We ran v2-sregTM on CoCuF$_4$ (#65) (1/1 superlattice) and found that its computed energy gap is 0.00 eV.
When RbKBa2P2 (P-4m2) (2 + 2 superlattice) is calculated with DFT-LDA, the computed energy gap is 0.85 eV.
When Cr2Rh (Fd-3m) is calculated with TM, the computed energy gap is 0.00 eV.
When ScCoBC (#25) (2/2 superlattice) is calculated with HISS, the computed energy gap is 0.00 eV.
When CuInSeS (Pmm2) (3 + 3 superlattice) is calculated with B1WC, the computed energy gap is 0.74 eV. Measurements on CuInSeS (I-42d) find a band gap of 1.25 eV (powder, diffuse reflectance).
We ran r²SCAN+D4 on Cs$_2$AuCuTeSe (#12) (2/2 superlattice) and found that its computed energy gap is 1.68 eV.
When Ba2CaIn2Sb4 (C2/m) is calculated with TPSS, the computed energy gap is 0.00 eV.
We ran HSE06 hybrid DFT on AgHgGa$_2$O$_4$ (#187) and found that its computed energy gap is 0.00 eV.